Calculated properties

PBEsol gives V2SbTe (Pmm2, No. 25) a calculated band gap of 0.00 eV. r2SCAN gives NaRu(PO4)2 (C2/m) a volume of 12.5 Å³ per atom. HSE06 gives Ac4NiMn3O12 (R-3, No. 148) a net moment of 0.65 μB per atom. r2SCAN predicts that EuNi4B (P6/mmm, No. 191) has an energy of formation of -0.29 eV per atom. r2SCAN+rVV10 predicts that Cs2NaCo(CN)6 (Fm-3m, No. 225) has a volume of 19.6 Å³ per atom. r2SCAN gives Sr2CuCoO4 (P42/mcm) an energy of formation of -1.97 eV per atom. r2SCAN+rVV10 predicts that LiOH (Ama2, No. 40) has a volume of 7.6 Å³ per atom. Measurements on LiOH (P4/nmm) find a volume of 9.08 Å³/atom (diffraction). r2SCAN gives TlCu2GaSe4 (I-4) a volume of 23.7 Å³ per atom.